Calculated properties

Compound; Space group; Case; Functional; ΔG_pbx (pH 14, 1.6 V) [eV/atom]; Fraction of atoms, not counting oxygen and hydrogen, that pass into solution or the gas phase at pH 14 and a potential of 1.6 V [%]; Volume of oxygen-bearing solid decomposition products relative to the original volume at 1.6 V and pH 14
Na3Ni4O8; P1; pH: 14; a Pourbaix diagram (r2SCAN+U, with tabulated energies of ions and oxides); 0.12; 24; 1.0